DFT results

Calculations on ScNi5 in F-43m (+0.8% biaxial strain in the (111) plane) with LDA yield a volume per atom of 11.6 Å^3/atom. Experiment gives unstrained ScNi5 (P6/mmm) a volume of 12.34 Å³/atom (diffraction).
With LDA, we obtain for YPdP in P63/mmc a theoretical energy gap of 0.00 eV.
Calculations on BaMg2O3 in Immm, No. 71 with WC yield a formation energy per atom of -2.78 eV/atom.
Calculations on alpha-lithia (uniaxial strain ε = +0.8% along [110]) with GGA-PBEsol yield a lowest optical phonon frequency at Γ (imaginary shown as negative) of 433.7 cm-1, a κl,avg (300 K) of 18.90 W m-1 K-1 and an isotopically pure lattice thermal conductivity κ_pure at room temperature, averaged over x, y and z of 19.45 W m-1 K-1.